According to HSE06, MnSn2O5 in Cc has an atomic volume of 12.2 Å3/atom. According to r²SCAN, HgCrO4 in Pmn21 has an atomic volume of 14.7 Å3/atom. According to revTPSS, AlB2-type B2Ti has an atomic volume of 8.4 Å3/atom. Experiment gives it a volume of 8.55 Å³/atom (diffraction). According to r2SCAN+rVV10, GdVAs30Te16Se32 in Cm has an atomic volume of 26.0 Å3/atom. At the r²SCAN level, cerium uranium antimonide (CeUSb2) in Fd-3m, No. 227 shows an atomic volume of 32.7 Å3/atom. According to r²SCAN, strontium palladium oxide (Sr4PdO5) in I4/m, No. 87 has an atomic volume of 15.9 Å3/atom. According to r2SCAN+U, CuLaMo2Ni2O12Sr2 in P2_1, No. 4 has an atomic volume of 12.4 Å3/atom. At the r²SCAN level, Pb2AlTaO6 in Fm-3m shows an atomic volume of 12.1 Å3/atom. According to HSEsol, cesium praseodymium copper sulfide (Cs17Pr18CuS36) in P3m1, No. 156 has an atomic volume of 30.7 Å3/atom. At the r²SCAN level, Ti2FeCo3 in R-3m shows an atomic volume of 12.7 Å3/atom. At the r²SCAN level, sodium barium aluminum oxide (NaBa2AlO4) in P2_13, No. 198 shows an atomic volume of 17.2 Å3/atom. At the r²SCAN level, Ba3PtAu2Al9 intermetallic in P4/nmm, No. 129 shows an atomic volume of 22.7 Å3/atom. According to HSE06, cesium lithium oxide (CsLiO) in Pnma, No. 62 has an atomic volume of 19.6 Å3/atom. At the r2SCAN+rVV10 level, PbNb2S4 in R-3m shows an atomic volume of 20.7 Å3/atom. According to r2SCAN+rVV10, Mn3In2Cl8 in P63mc has an atomic volume of 27.0 Å3/atom. At the r²SCAN level, lanthanum scandium zirconium nitride (LaSc12Zr3N16) in I4/mmm, No. 139 shows an atomic volume of 12.0 Å3/atom. At the r²SCAN level, Sc4C2SbH2 in P6_3/mmc, No. 194 shows an atomic volume of 14.0 Å3/atom. At the r²SCAN level, yttrium platinum nitride (Y4Pt2N) in Fd-3m, No. 227 shows an atomic volume of 20.6 Å3/atom. According to r²SCAN, Dy12O41Si10Ti2 in C2/m, No. 12 has an atomic volume of 13.4 Å3/atom. According to r²SCAN, copper gold tantalum sulfide (CuAu2TaS4) in P-42m, No. 111 has an atomic volume of 24.1 Å3/atom. At the r²SCAN level, TiRh3Ga2 intermetallic in Cmme, No. 67 shows an atomic volume of 13.9 Å3/atom. According to r2SCAN+rVV10, Br2I2MgNa2 in Cmmm, No. 65 has an atomic volume of 30.6 Å3/atom. At the r²SCAN level, Nb6RhGa intermetallic in Pm-3, No. 200 shows an atomic volume of 17.1 Å3/atom. According to r²SCAN, AlBCaO6Si in C2, No. 5 has an atomic volume of 9.4 Å3/atom.